Computed values

Cs(NH3)OH (C2/m) by r2SCAN+rVV10 shifted to the HSE06 gap -> n(589 nm) nearly ⊥ bc 1.60, nb(589 nm) 1.61, refractive index (589 nm, 3° from c) 1.61
Na2CdPdF6 (P21/c, no. 14) by r2SCAN shifted to the HSE06 gap -> refractive index n at 50° from [100] (λ = 589 nm) 1.49, nb(589 nm) 1.56, refractive index (589 nm, 24° from c) 1.58
Fe13Ti7O30 (P1, no. 1) by r2SCAN+U shifted to the HSE06 gap -> refractive index for 589 nm light polarised at an angle of 11° to the b-axis 2.46, refractive index n at 17° from [100] (λ = 589 nm) 2.59, refractive index (589 nm, 3° from c) 2.62
Na4ThW4O16 (I41/a, no. 88) by r2SCAN shifted to the HSE06 gap -> no(589 nm) 1.85, nc(589 nm) 1.84
Tl2HfI4Cl2 (C2/m, no. 12) by r2SCAN+rVV10 shifted to the HSE06 gap -> refractive index n at 30° from [100] (λ = 589 nm) 2.35, nb(589 nm) 2.44, refractive index (589 nm, 10° from c) 2.46
TlAmBr3 (Cmcm, no. 63) by r2SCAN+rVV10 shifted to the HSE06 gap -> index of refraction along a at a wavelength of 589 nm 2.54, nb(589 nm) 2.24, nc(589 nm) 2.27
C7H10CuF6NS2 (C2/c, no. 15) by r2SCAN+rVV10 shifted to the HSE06 gap -> principal refractive index at 589 nm (axis nearly normal to the ab plane) 1.58, refractive index n at 10° from [100] (λ = 589 nm) 1.87, nb(589 nm) 2.05
C20H34N4O8 (P-1, no. 2) by r2SCAN+rVV10 shifted to the HSE06 gap -> refractive index (589 nm, 41° from c) 1.54, refractive index for 589 nm light polarised at an angle of 33° to the b-axis 1.73, refractive index n at 27° from [100] (λ = 589 nm) 1.74
CsH2PO2 (Pnma, no. 62) by r2SCAN shifted to the HSE06 gap -> index of refraction along a at a wavelength of 589 nm 1.53, nb(589 nm) 1.58, nc(589 nm) 1.56
Cs2AcIO6 (R-3m, no. 166) by r2SCAN shifted to the HSE06 gap -> no(589 nm) 1.82, nc(589 nm) 1.85
NaRaSc(BO3)2 (R-3, no. 148) by r2SCAN shifted to the HSE06 gap -> no(589 nm) 1.77, nc(589 nm) 1.71
AgCuF3 (P63/mmc, no. 194) by r2SCAN shifted to the HSE06 gap -> no(589 nm) 1.74, nc(589 nm) 1.95
K2MnSi3O8 (P1, no. 1) by r2SCAN+U shifted to the HSE06 gap -> refractive index for 589 nm light polarised at an angle of 31° to the b-axis 1.57, refractive index (589 nm, 36° from c) 1.58, refractive index (589 nm, 54° from c) 1.58
Li2SmHoTe4 (P2/m) by r2SCAN+rVV10 shifted to the HSE06 gap -> n(589 nm) for E ⊥ bc 3.04, nb(589 nm) 3.31, nc(589 nm) 3.31
Tm6WO12 (R-3, no. 148) by r2SCAN shifted to the HSE06 gap -> no(589 nm) 2.07, nc(589 nm) 2.03
WMo3Se8 (P-6m2) by r2SCAN+rVV10 shifted to the HSE06 gap -> no(589 nm) 4.73, nc(589 nm) 3.39
NaErMgCl6 (P-31c, no. 163) by r2SCAN+rVV10 shifted to the HSE06 gap -> no(589 nm) 1.73, nc(589 nm) 1.71
RbFe(SO4)2 (C2/m) by r2SCAN+U shifted to the HSE06 gap -> refractive index (589 nm, 8° from c) 1.69, refractive index for 589 nm light polarised at an angle of 12° to the b-axis 1.71, refractive index n at 18° from [100] (λ = 589 nm) 1.71
LiCuIn2S4 (I-4) by r2SCAN shifted to the HSE06 gap -> no(589 nm) 2.74, nc(589 nm) 2.67
RbK3Zn2Pb2 (Pm) by r2SCAN shifted to the HSE06 gap -> refractive index n at 26° from [100] (λ = 589 nm) 2.85, nb(589 nm) 4.54, refractive index (589 nm, 43° from c) 5.21
K3Sm2TbTe6 (C2/m, no. 12) by r2SCAN+rVV10 shifted to the HSE06 gap -> refractive index along c* at a wavelength of 589 nm 2.60, nb(589 nm) 2.93, index of refraction along a at a wavelength of 589 nm 2.93
BaAcCrO4 (I4mm, no. 107) by r2SCAN+U shifted to the HSE06 gap -> no(589 nm) 2.12, nc(589 nm) 2.17
Cs3TlV2Cl9 (C2/m, no. 12) by r2SCAN+U+rVV10 shifted to the HSE06 gap -> refractive index n at 36° from [100] (λ = 589 nm) 1.57, nb(589 nm) 1.92, refractive index (589 nm, 35° from c) 1.92
Ra2Cu2PuSe5 (C2/m, no. 12) by r2SCAN+rVV10 shifted to the HSE06 gap -> principal refractive index at 589 nm (axis nearly normal to the ab plane) 2.42, refractive index n at 34° from [100] (λ = 589 nm) 2.68, refractive index for 589 nm light polarised at an angle of 34° to the b-axis 2.78
CaAg(CO3)2 (C2/c, no. 15) by r2SCAN shifted to the HSE06 gap -> nb(589 nm) 1.49, refractive index n at 11° from [100] (λ = 589 nm) 2.28, refractive index (589 nm, 29° from c) 3.83
Cs4Ce3NdS8 (R-3m, no. 166) by r2SCAN+rVV10 shifted to the HSE06 gap -> no(589 nm) 2.10, nc(589 nm) 2.02
TlAtCl4 (Fddd, no. 70) by r2SCAN+rVV10 shifted to the HSE06 gap -> index of refraction along a at a wavelength of 589 nm 2.34, nb(589 nm) 1.81, nc(589 nm) 2.37
Ag3PO4 (I-42m, no. 121) by r2SCAN shifted to the HSE06 gap -> no(589 nm) 1.99, nc(589 nm) 1.98; vs measured: Ag3PO4 (P-43n): refractive index 1.975 (powder, at 589 nm, grain immersion in index oils); Ag3PO4 (cubic H2_1, P-43n): refractive index 1.975 (at 589 nm)
Sr4LaO(BO3)3 (Cm, no. 8) by r2SCAN shifted to the HSE06 gap -> refractive index (589 nm, 20° from c) 1.71, nb(589 nm) 1.72, refractive index n at 32° from [100] (λ = 589 nm) 1.74
Y3In3ZrSe8 (R-3m, no. 166) by r2SCAN+rVV10 shifted to the HSE06 gap -> no(589 nm) 3.27, nc(589 nm) 3.83
C23H38N2O (C2, no. 5) by r2SCAN+rVV10 shifted to the HSE06 gap -> n(589 nm) nearly ⊥ bc 1.60, nb(589 nm) 1.64, refractive index (589 nm, 8° from c) 1.64
Ba2Fe2O5 (P4/mmm) by r2SCAN+U shifted to the HSE06 gap -> no(589 nm) 2.30, nc(589 nm) 2.16